formula  symmetry  method  average volume per atom [Å³ per atom]  expt.
ScAlO$_{3}$ perovskite  -  r2SCANh  9.2  volume 9.30 Å³/atom (293 K, diffraction)
Mn$_{3}$CuC  Pm$\bar{3}$m  DFT (r2SCAN)  12.3  -